Simulation summary

Within PBEsol, Sr3Sc2O6 [I4/mmm] is found to have an elastic-constant Debye temperature TD of 458.2 K.
Within r2SCAN, SrAg2SnS4 [I222] is found to have an atomic volume of 24.0 Å^3/atom.
Within r2SCAN0, triclinic Zn2CdHg2Se2Te3 [P1] (P1 order with 59% unlike pairs) is found to have a calculated bandgap of 1.75 eV.
monoclinic PtTa2Te6 [C2/m] was studied in r2SCAN, where its D(E) averaged from about 0.2 eV below to about 0.2 eV above EF equals 0.481 states/eV per atom.
rhombohedral NiMoF6 [R-3] was studied in SOGGA, where its formation energy per atom equals -2.09 eV/atom.
cubic Laves phase UAl2 (+1% uniaxial strain along [001]) was studied in PBEsol+SOC, where its total magnetic moment per atom equals 0.65 Bohr magnetons per atom.
orthorhombic Ir3Co13 [Cmm2] was studied in MACE-MPA-0 (machine-learned potential), where its B0 equals 221 GPa.
tetragonal VTaGe [I4/mmm] was studied in r2SCAN-L, where its formation energy per atom equals -0.09 eV/atom.
Within r2SCAN+SOC, trigonal Na2ThSb2 [P-3m1] (remark: doubtful) is found to have a hole effective mass (harmonic mean over directions) of 0.389 m_e.
orthorhombic Mg3VO4 [Cmmm] was studied in revTPSS, where its maximum site-projected spin moment equals 2.387 μ_B.
orthorhombic IrPtNiSi3 [Pmm2] was studied in PBEsol+DMFT, where its largest lasting magnetic moment of any d shell in the paramagnetic regime equals 0.000 μ_B, its largest instantaneous d-shell moment m_inst equals 0.968 μ_B and its quasiparticle mass enhancement factor m*/mb equals 1.028.
Within MACE-MPA-0 (machine-learned potential), Sn3Cd3Se5Te [P3m1] is found to have a Voigt–Reuss–Hill shear modulus of 17.25 GPa, an aggregate Young's modulus Y (VRH) of 46.14 GPa, an elastic stiffness constant C11 of 68.73 GPa, an elastic stiffness constant C12 of 36.74 GPa, an elastic stiffness constant C13 of 36.56 GPa and an elastic stiffness constant C33 of 67.37 GPa.
As measured, unstrained CuGaTe2 (chalcopyrite, I-42d) has a = 6.016, c = 11.927 Å and a density of 5.99 g/cm³. chalcopyrite CuGaTe2 [I-42d] (-0.5% uniaxial strain along [110]) was studied in HSE06, where its unit cell dimension a equals 6.048 Å, its cell length c equals 12.06 Å, its crystallographic density Dx equals 5.848 g/cm^3, its mean nearest-neighbour distance equals 2.603 Å, its shortest bond length from Te to its first coordination sphere equals 2.591 Å and its maximum distance from Te to its first-shell neighbors equals 2.642 Å.
Hf2ZrSe4Te2 [Cm] (at 4 GPa) was studied in rev-vdW-DF2, where its atomic volume equals 24.2 Å^3/atom.
Within rMGGAC, Ba2MnNbO6 [Fm-3m] (spins ferromagnetic) is found to have a total magnetic moment per atom of 0.40 Bohr magnetons per atom.
hexagonal W2N3 [P63/mmc] (at 3 GPa) was studied in HSE03, where its D(E) averaged from about 0.2 eV below to about 0.2 eV above EF equals 0.294 states/eV per atom.
Within LDA (VWN), rhombohedral LaPdCuCd [R3m] is found to have a D(E) averaged from about 0.2 eV below to about 0.2 eV above EF of 0.567 states/eV per atom and a Fermi-surface average of vF of 5.031 10⁵ m/s.
Within r2SCAN+D3(BJ), beta-GaSe [P63/mmc] (+1% uniaxial strain along [11-20]) is found to have an E_strain of 0.676 meV atom⁻¹ and a uniaxial normal stress (compression negative) of 0.957 GPa.
Within PBEsol, cubic NaBaCdSb [F-43m] is found to have a lowest Γ-point phonon frequency excluding acoustic modes (imaginary reported as negative) of 60.26 cm⁻¹ and a linear birefringence (e-ray index minus o-ray index) of 0.000.
Within HSE06, monoclinic Lu6Se5 [C2/m] (+1.6% biaxial strain in the (001) plane) is found to have a D(E) averaged from about 0.4 eV below to about 0.4 eV above EF of 0.465 states/eV per atom.
La2AsTe [Cmme] was studied in PET-MAD-S 1.6 (machine-learned potential), where its formation energy per atom equals -1.89 eV/atom.
A sheet of MoReS4 (+4.5% biaxial strain in its plane) was studied in r2SCAN+SOC, where its D(E) averaged from about 0.2 eV below to about 0.2 eV above EF equals 0.346 states/eV per atom.
rhombohedral Hf6NO [R-3] (at 1.5 GPa) was studied in HSE06, where its calculated bandgap equals 0.00 eV.
Within PBEsol, NbTaAl [P63/mmc] is found to have a lowest Γ-point phonon frequency excluding acoustic modes (imaginary reported as negative) of 64.30 cm⁻¹.
cubic HgCu7 [Fm-3m] was studied in r2SCAN, where its formation energy per atom equals 0.11 eV/atom.
Hf3ZrSe3Te5 [P3m1] (at 4 GPa) was studied in HSE06+D3(BJ), where its calculated bandgap equals 0.00 eV.
C5FeO5 [C2/c] was studied in HSE06+D3 (remark: doubtful), where its hole effective mass (harmonic mean over directions) equals 6.812 m_e.
Measurements on GeO2 (P42/mnm) find a volume of 9.20 Å³/atom (diffraction). cubic GeO2 [Fm-3m] was studied in HSE06, where its atomic volume equals 8.8 Å^3/atom.
tetragonal Fe2Pt5Zn [I4/mmm] (spins alternating (110) planes) was studied in HSE12, where its calculated bandgap equals 0.00 eV.
Within HSE06, RbSmO2 [R-3m] is found to have a calculated bandgap of 0.00 eV.
Within PBEsol, tetragonal InBi [P4/nmm] (+1.6% biaxial strain in the (110) plane) (remark: doubtful: it relaxed to a cell whose proportions differ from the given one's by over 8%) is found to have a calculated bandgap of 0.00 eV.
Within LDA, trigonal SrFe2Se6 [P-31m] (at 1.5 GPa) (remark: doubtful: the cells may differ in a second way, such as a distortion that only some of them made, so their differences needn't come from the stated change) is found to have a D(E) averaged from about 0.2 eV below to about 0.2 eV above EF of 0.667 states/eV per atom, a degree of spin polarisation around EF of -30.03 % and a maximum site-projected spin moment of 0.660 μ_B.